Computed values

Within DFT (r2SCAN), monoclinic Al2Ga4NP3As2 [Pm, #6] is found to have a mean atomic volume of 19 Å³ per atom.
Within hybrid DFT (HSE06), monoclinic Ta-Os-Ru compound Ta6OsRu [C2/m, #12] is found to have a mean atomic volume of 17 Å³ per atom.
Within DFT (PBEsol), monoclinic Fe-Ir compound Fe3Ir8 [C2/m, #12] is found to have a mean atomic volume of 13 Å³ per atom.
Within DFT (r2SCAN), monoclinic Ta-Nb-W compound TaNb2W8 [C2/m, #12] is found to have a mean atomic volume of 16 Å³ per atom.
double perovskite Sr2ScNbO6 [P2_1/c, #14] was studied in DFT (PBEsol), where its mean atomic volume equals 13 Å³ per atom.
hexagonal Fe [P6/mmm, #191] was studied in PET-OMat-S (machine-learned potential), where its mean atomic volume equals 11 Å³ per atom. Measurements on Fe (Im-3m) find a volume of 11.77 Å³/atom (300 K, diffraction).
Within DFT-LDA, Zn3Al3Ga2 [R-3m] is found to have a mean atomic volume of 15 Å³ per atom.
trigonal francium potassium hydride (FrK2H3) [P-3m1, #164] was studied in hybrid DFT (HSE06), where its mean atomic volume equals 26 Å³ per atom.
tetragonal hafnium telluride (HfTe4) [P4/mcc, #124] was studied in r2SCAN+SOC, where its mean atomic volume equals 32 Å³ per atom.
Within DFT (PBEsol), hexagonal Ca-Y-Ga compound Ca2YGa6 [P6/mmm, #191] is found to have a mean atomic volume of 21 Å³ per atom.
Within DFT (PBEsol), Nb5Ru6Pt [Immm] is found to have a mean atomic volume of 15 Å³ per atom.
tetragonal Mn-Re-Ir compound MnReIr8 [P4/m, #83] was studied in DFT (r2SCAN), where its mean atomic volume equals 14 Å³ per atom.
Within DFT (r2SCAN), ZnSnAsSb [I212121] is found to have a mean atomic volume of 28 Å³ per atom.
hexagonal lead sulfide (PbS) [P6_3/mmc, #194] was studied in hybrid DFT (HSE06), where its mean atomic volume equals 27 Å³ per atom. When PbS (Fm-3m) is measured, the volume is 25.91 Å³/atom (150 K, diffraction).
Within DFT (PBEsol), AlB2-type TaB2 [P6/mmm, #191] is found to have a mean atomic volume of 9 Å³ per atom. Measurements on TaB2 (P6/mmm) find a volume of 8.81 Å³/atom (diffraction).
Within PET-OMat-S (machine-learned potential), Nb5Co [P4/mmm] is found to have a mean atomic volume of 17 Å³ per atom.
triclinic Te4O6ClF3 [P1, #1] was studied in SevenNet-0+D3(BJ) (machine-learned potential), where its mean atomic volume equals 15 Å³ per atom.
LaPdGe2 [Cmcm] was studied in PET-MAD-S 1.6 (machine-learned potential), where its mean atomic volume equals 21 Å³ per atom.
hexagonal aluminum boride (AlB2) [P6/mmm, #191] was studied in DFT (r2SCAN), where its mean atomic volume equals 8 Å³ per atom.
Within PET-MAD-S 1.6 (machine-learned potential), monoclinic La-Pd-Ag compound La4Pd2Ag5 [P2/m, #10] is found to have a mean atomic volume of 25 Å³ per atom.
Within PET-OMat-S (machine-learned potential), tetragonal Cr-Rh compound Cr3Rh4 [I4/mmm, #139] is found to have a mean atomic volume of 13 Å³ per atom.
Within DFT (r2SCAN), tetragonal lithium iridium oxide (Li4IrO4) [I4/m, #87] (remark: not the ground state) is found to have a mean atomic volume of 10 Å³ per atom.
rhombohedral Sr-Cu compound SrCu3 [R-3m, #166] was studied in MACE-MPA-0 (machine-learned potential), where its mean atomic volume equals 20 Å³ per atom.
cubic YPo [Fm-3m, #225] was studied in DFT (r2SCAN), where its mean atomic volume equals 32 Å³ per atom. In experiments on it, the volume is 30.53 Å³/atom (diffraction).